According to harmonic transition-state theory on RPBE//rev-vdW-DF2, the reaction Rh(acac)(cod)* → Rh(cod)* + acac* on Rh(211) precovered with 5.6 CH3 per nm² (1.78 nm² cell, acac: acetylacetonate, cod: 1,5-cyclooctadiene) (remark: the barrier may be too high, as the path starts above the reactants' lowest state; DFT didn't follow the whole path; may be too fast, as any rise to the separated fragments isn't counted; the reactant is unbound in this method, so this means little) has a log10 k$_{fwd}$ (s⁻¹) at 200 °C of 13.0, a log10 k$_{fwd}$ (s⁻¹) at 300 °C of 13.1 and a log10 k$_{fwd}$ (s⁻¹) at 400 °C of 13.1.
According to RPBE//r2SCAN+rVV10, the reaction Hf(CH3)2* + F* + CH4(g) → Hf(CH3)3* + HF(g) at a top Hf atom (originally bonded to 6 F) on ($\bar{1}$11) surface of HfF$_{4}$ (surface area of 1.78 nm² per cell) (remark: not checked against measurements) has a ligand-uptake reaction energy of 3.00 eV.
At the r2SCAN level, near-interfacial V_O in an amorphous La$_{2}$O$_{3}$/HfO$_{2}$ bilayer, both layers amorphous (distance to interface 1 = 0.5 Å, in a-La$_{2}$O$_{3}$, nearest neighbors 1 × Hf, 3 × La) (remark: one site in one model; a lower structure may be missing; the same calculation in HSE06 missed its lab check) shows a U_eff (q = +1) of 0.41 eV.
At the r2SCAN+rVV10//rev-vdW-DF2 level, Ta(CH$_{3}$OH)(CH$_{3}$O)$_{4}$(NH$_{2}$)* decomposition to Ta(CH$_{3}$O)$_{4}$(NH$_{2}$)* and CH$_{3}$OH* over the N-terminated (10$\bar{1}$1) facet of epsilon-TaN (remark: this method puts whole depositions too far uphill; a bond is so stretched that an adsorbate may be little more than its pieces) shows a ΔE$_{r}$ (each adsorbed species calculated separately) of -1.38 eV.
At the rev-vdW-DF2//r2SCAN+rVV10 level, the reaction Cl(g) → Cl(surface) on Cl adsorbed on clean Pd(111), coverage 1.3 nm⁻² (surface area of 0.79 nm² per cell) (remark: r2SCAN+rVV10 missed its lab check; its electronic state is in doubt; r2SCAN+rVV10's magnetism here may be an artefact) shows a cumulative average reaction energy up to this coverage, starting from zero of -3.26 eV.
At the r2SCAN level, an O vacancy near the interface of Al2SiO5 on GaN(0001) (5.0 Å into the amorphous Al2SiO5 from interface 1, the Ga face, (0001), of GaN against Al2SiO5, total charge 0, reaction: the O vacancy + H2 → 2 H on its cations) (remark: one path at one site in one model; may include a change elsewhere in the stack; not checked against measurements) shows an initial-state energy relative to the isolated neutral site and gas-phase H$_{2}$ of 0.06 eV, an energy of the transition state with respect to the neutral site plus free H$_{2}$ of 1.78 eV and a final-state energy relative to the isolated neutral site and gas-phase H$_{2}$ of -0.59 eV.
According to RPBE ΔSCF on r2SCAN+rVV10 geometries, a C atom (in C4H11NSi; bonded to 2 H, N and C; one of 2 alike) of reacted SiH3(NEt2) (split into C4H11NSi (on Ir and O), OH (with O from the slab, with no bond to the surface) and H (on Ir)) on Ir(111) with a quarter monolayer of O adsorbed at fcc hollows in a (2×2) pattern (adsorbed at a surface density of 0.98 × 10¹⁴ per cm²) (remark: its lab check passed, but had no case like this; other products may be lower) has a C 1s binding energy (referenced to the Fermi level, calibrated to one measured line) of 284.97 eV.
According to PBEsol, anatase-phase TiO$_{2}$ in which 1 Sc and 1 Sb replace Ti atoms in a cell of 16 formula units (minimum-energy configuration found, unstressed, SG Pm, ideal anatase axes a ≤ b, single-domain, T = 0 K, clamped strain) (remark: the same calculation in r2SCAN+rVV10 missed its lab check; the cell is polar, so this may be a frozen ferroelectric's response) has a ΔD/(ε$_{0}$ ΔE) along a between E = ±1 MV/cm of 68.2, a field-induced polarization along a at 1 MV/cm of 5.95 μC/cm² and a capacitive energy density at an a-axis electric field of 1 MV/cm of 2.75 J/cm³.
At the rev-vdW-DF2 level, the reaction of adsorbed TiF$_{2}$ with adsorbed hydrogen to form adsorbed TiF and adsorbed HF on Si/Ti-terminated C54-TiSi$_{2}$(131), with cell axes ordered a < b < c (remark: this method puts whole depositions too far uphill) shows a ΔE$_{r}$ (each adsorbed species calculated separately) of 2.39 eV.
According to r2SCAN on HSE06 geometries, a tantalum substitutional on tin paired with a zinc substitutional on tin (Ta$_{Sn}$–Zn$_{Sn}$) in cassiterite (SnO$_{2}$) (charge 0, spin 1/2, about Cs symmetry, nucleus: Sn with 6 O at 2.00 to 2.17 Å, 2.17 Å from the atom with the most spin) has a Voronoi atomic spin population ρ of -0.007 electrons.
At the optB88-vdW on rev-vdW-DF2 geometries level, an ordered monolayer of the amine C8H19N (R-NH2 → RNH2*, R = octyl) on bare Ta(110) substrate (areal density 5.21 nm⁻², 2-molecule supercell) (remark: not checked against measurements) shows a monolayer formation energy per molecule from the uncoated substrate and the vapor (negative values favorable) of -1.77 eV.
At the LAK on r2SCAN geometries level, a Ga atom (bonded to 5 O; 3.90 Å from the defect) at an O vacancy with one H 2.7 Å away (charge -1; as H on metal; the missing O was bonded to 3 In; the metals nearest to the vacant site are Ga at 1.6 Å, In at 2.1 Å, In at 2.1 Å, In at 2.2 Å and In at 3.9 Å) in amorphous In-Ga-Zn-O (In:Ga:Zn = 10:1:1) (remark: such values missed their lab check; a learned potential made the glass; it may ionize in a larger cell; metals trap two of the electrons, and in HSE06 such forms are almost never as stable as charge +1) shows a C_Q(⁷¹Ga) of -23.0 MHz.
At the HSE06 level, palladium hopping between interstitial positions in rutile GeO$_{2}$ (path: the lowest for long-range travel along one line, charge 0) (remark: a rival form or path lies close; not checked against measurements) shows a lowest eigenvalue of the saddle-point elastic dipole tensor relative to the orientation-averaged ground state (positive for lattice expansion) of -7.6 eV, a second-largest eigenvalue of the migration dipole tensor P$_{sad}$ − ⟨P$_{gs}$⟩, ground state averaged over its orientations, positive sign for dilation of 1.7 eV and a maximum eigenvalue of the elastic dipole difference P$_{saddle}$ − ⟨P$_{gs}$⟩, with ⟨ ⟩ the average over orientations (positive = expansive) of 6.4 eV.
According to r2SCAN, Zn-doped 4H-SiC (P6₃mc, 3.0×10²¹ cm⁻³, 6.25% of Si sites substituted) (periodic array of neutral dopants, site beside 4 C (hexagonal), at the undoped r2SCAN lattice, a competing form, moved to the site beside 4 C (quasi-cubic), site symmetry 3m) (remark: not checked against measurements) has an energy above the most stable configuration (3m site symmetry) of 0.06 eV, a mean nearest-neighbour distance of zinc of 2.027 angstrom, a shortest nearest-neighbour bond length at the zinc atom of 1.974 angstrom, a longest bond distance from Zn to its first coordination shell of 2.045 angstrom, a displacement of the Zn atom from its ideal lattice site of 0.07 angstrom and a total magnetic moment per dopant of 0.63 μ_B.
According to r2SCAN+rVV10, Mn3 cluster adsorbed on monolayer MoTe$_{2}$ (lowest-energy geometry found, no chemical reaction with the support) (remark: this method missed its lab check; an atom lies within the surface; includes the cost of raising sunken adatoms to the surface; rests on an intact structure that is metastable against reacting with the surface; its magnetic state differs between methods) has an average adatom–adatom binding energy per atom of the cluster, isolated-adatom reference (positive = attractive) of -1.00 eV and an energy to remove one atom from the cluster as an isolated adatom of -1.54 eV.
According to r2SCAN, Hf$_{0.5}$Zr$_{0.5}$O$_{2}$:(Y,F) in the polar Pca2₁ phase, 3.12% cation-site Y and 1.56% anion-site F (zero external stress, single Zr$_{16}$Hf$_{15}$YO$_{63}$F SQS cell, concerted ferroelectric switching via tetragonal geometry) (remark: the same calculation in r2SCAN+rVV10 missed its lab check; real films switch at far lower fields) has an ideal coercive field from the steepest point of the switching energy profile, forward of 13.0 MV/cm and an E$_{c}$,int from the path's maximum slope, backward direction of 13.2 MV/cm.
At the transition-state theory on RPBE//r2SCAN+rVV10 level, the etch step (*NH)2(*O)SiF + HF(g) + NH3(g) → (*NH)2SiF2 + *OH + NH3(g) (HF breaking the Si-O back bond, with NH3 as the proton's relay) on amorphous Si$_{2}$N$_{2}$O with NH$_{2}$, OH and NH surface densities of 1.7, 3.4 and 3.4 nm⁻², respectively (reactant geometry at the Si center: r(Si-F) = 1.59 Å, r(Si-O) = 1.64 Å, r(Si-N) = 1.69, 1.71 Å, the 1.64 Å bond dissociates, in-plane cell area 1.18 nm²) (remark: r2SCAN+rVV10 missed its lab check on barriers; a proton is already shared or passed in the adsorbed state; its edge-sharing tetrahedra may be unusually reactive; one patch of a glass that a learned potential made; one site of one small amorphous model; the surface is metastable, as it has a lower form) shows a log10 of the elementary-step rate constant in s⁻¹ from the adsorbed state at T = 25 °C of -15.1, a log10 of the elementary-step rate constant in s⁻¹ from the adsorbed state at T = 250 °C of -3.5 and a log10 of the elementary-step rate constant in s⁻¹ from the adsorbed state at T = 600 °C of 2.5.
According to PBEsol, the band of the Al-N stretch of NH2 bonded to Al (2 modes per cell) at the reacting site after the step N-H* + Hf(NMe2)4 → N-Hf(NMe2)3* + HNMe2 on AlN(10-10), with one NH2 on each top Al and one H on each top N (0.9 nm² cell) (remark: not checked against measurements; the product may have lower forms; rough, from few k-points) has an infrared intensity per cell, sum of the two in-plane polarizations of 8.3 km/mol.
At the r2SCAN level, an Ga atom inserted into amorphous Ta$_{50}$N$_{32}$O$_{18}$ (starting positions at the largest voids, after relaxation, mean over sites) (remark: a learned potential made the glass) shows a Q$_{B}$(Ga), relaxed site of 0.58 e, a Bader volume of Ga at rest of 15.7 Å3, an atomic magnetic moment of Ga at a local energy minimum of 0 μ_B and an equilibrium distance between Ga and the closest atom of 2.10 angstrom.
According to rev-vdW-DF2//r2SCAN+rVV10, GaN(10$\bar{1}$0) terminated by one NH$_{2}$ per top Ga and one H per top N, after NH$_{2}$→Br substitution of 6.1 per nm² (surface area of 0.99 nm² per cell) has a change in the vacuum level from the unmodified surface, with potentials aligned deep in the slab of 2.04 eV.
At the r2SCAN level, LiIr3 in Imm2 shows a length of lattice vector a of 2.6765 angstrom, a b lattice parameter of 8.7035 angstrom and a c of 4.6707 angstrom. Experiment gives it a = 2.673, b = 8.695, c = 4.67 Å (diffraction, on the paper's own axes).
According to HSE06-D3(BJ)//r2SCAN+rVV10, the etch step (*O)3SiF + HF(g) + H2O(g) → (*O)2SiF2 + *OH + H2O(g) (HF breaking the Si-O back bond, with H2O as the proton's relay; biaxially strained by -4%) on α-cristobalite SiO$_{2}$(101) slab terminated by 4.9 single Si–OH groups per nm² of surface (simulation cell of 1.50 nm²) (remark: r2SCAN+rVV10 missed its lab check on barriers) has an activation energy from the adsorbed state of 1.53 eV, an E$_{TS}$ (relative to separated reactants) of 0.31 eV and an activation energy of the reverse reaction starting from the adsorbed products of 0.34 eV.
According to HSE06, Hf$_{0.5}$Zr$_{0.5}$O$_{2}$:Eu (Pca2₁, 12.5% cation-site substitution, 3.12% of O sites vacant for charge balance) (unstressed, disorder represented by a single Hf$_{14}$Zr$_{14}$Eu$_{4}$O$_{62}$ quasirandom cell) (remark: not checked against measurements) has a Hill-averaged bulk modulus of 194 GPa and a Hill-averaged shear modulus of 88 GPa.
According to LAK on r2SCAN geometries, an In atom (neighbours O at 2.10, 2.11 and 2.19 Å; H at 1.87 and 1.91 Å; nearest metal In at 3.16 Å; 1.87 Å from the defect) at an O vacancy holding two H (charge 0; as two H on metals; the missing O was bonded to 4 In; nearest metals In at 2.1 Å, In at 2.2 Å, In at 2.4 Å, In at 2.9 Å and In at 3.9 Å) in amorphous In2O3 (remark: such values missed their lab check, which had only other elements; a learned potential made the glass) has a ¹¹⁵In nuclear quadrupole coupling constant (C_Q) of 208 MHz and a η$_{Q}$ of 0.20.
At the r2SCAN level, substitutional Ga on the W site in amorphous WSi$_{2}$ (arithmetic mean over sites) (remark: a learned potential made the glass) shows a Bader charge on the Ga atom of 0.19 e, a volume enclosed by the zero-flux surfaces around Ga of 13.5 Å3, a μ(Ga) of 0 μ_B and a d$_{NN}$ of Ga of 2.48 angstrom.
At the PBEsol level, a rutile TiO$_{2}$/ZrO$_{2}$ (100) superlattice (alternating 7 and 1 cation planes, zero stress, space group P2) (remark: not checked against measurements; the rutile cell can't hold a distortion that may lower it) shows a calculated E$_{g}$ of 2.00 eV.
At the harmonic transition-state theory on optB88-vdW//rev-vdW-DF2 level, the reaction Mo((CH3)3CN)2(N(CH3)2)2* → Mo((CH3)3CN)2(CH3NCH2)(N(CH3)2)* + H* on Mo(110) precovered with 2.3 (CH3)3CN per nm² (in-plane cell area 1.75 nm²) (remark: the same calculation in rev-vdW-DF2 missed its lab check on clean surfaces' barriers; may be too fast, as any rise to the separated fragments isn't counted) shows a log10 k$_{fwd}$ (s⁻¹) at 200 °C of 6.9, a log10 k$_{fwd}$ (s⁻¹) at 300 °C of 7.9 and a log10 k$_{fwd}$ (s⁻¹) at 400 °C of 8.6.
At the r2SCAN level, O_i point defect near the interface of a-HfO$_{2}$ on a-Al$_{2}$O$_{3}$ (inside the amorphous Al$_{2}$O$_{3}$ film, 1.7 Å off interface 1, +2 state bonded to 2 aluminum and 1 hafnium, -2 state bonded to 3 aluminum) (remark: one site in one model; includes a wider rearrangement of the stack; its depth differs with its charge; the same calculation in HSE06 missed its lab check) shows a trap energy E$_{T}$ − E$_{V}$ for the 0/-2 transition, with respect to the a-HfO$_{2}$ valence band of 1.20 eV.
At the r2SCAN ΔSCF level, gold in an interstitial position (Au$_{i}$) in 4H-SiC (4H polytype, charge -1, on the Si site with 4 C at 1.88 to 1.89 Å, atom: C with 3 Si at 1.81 to 1.82 Å and 1 Au at 2.07 Å, 2.1 Å from the defect) (remark: such values missed their lab check) shows a carbon 1s core-electron binding energy minus its value at the same site in the defect-free lattice of -1.23 eV, a C 1s core-level binding energy shift relative to the average over C sites in the perfect crystal of -1.25 eV, an initial-state contribution to the C 1s core-level shift relative to the same site in the perfect crystal of -1.06 eV and a core-hole screening component of the carbon 1s XPS chemical shift vs. the same crystallographic site in the defect-free crystal of -0.17 eV.
At the B3LYP-D4/C-PCM with no outer waters level, aqueous [Ge(C4H4O5)(OH)3]⁻ (trigonal bipyramidal, singlet, ligand bound by 1 alcohol O and 1 carboxyl O, protonated at carboxyl O; ligand, in any protonation state: L-malate) shows an O-H bond distance (most positive H) of 0.970 angstrom, a ZPE of 340.0 kJ/mol and a number of atoms coordinated to Ge of 5.
According to r2SCAN, an O dangling bond (backed by one Si) with added CH3 near the interface of SiO2 on the polar faces of 4H-SiC (3.3 Å into the amorphous SiO$_{2}$ from interface 1, the Si face (0001) of 4H-SiC against SiO$_{2}$) (remark: one site in one model; shallow levels aren't counted; a lower structure may be missing) has a thermodynamically stable charge state with E$_{F}$ at the 4H-SiC valence band maximum of 2 e and an equilibrium defect charge with E$_{F}$ aligned to the bottom of the conduction band of 4H-SiC of 0.00 e.
At the DD-r2SCAN + one-dimensional multiphonon theory with HSE06 coupling level, a carbon substitutional on silicon paired with a titanium substitutional on silicon (C$_{Si}$–Ti$_{Si}$) in beta-Si$_{3}$N$_{4}$ in P6$_{3}$/m (net spin moment: 1 μB for charge +1, 0 μB for charge 0, metastable defect configuration for charge 0) (remark: such values missed their lab check badly, and real capture can be far faster) shows a direct nonradiative multiphonon hole capture cross section at T = 300 K, initial charge state 0 of 4.4e-16 cm².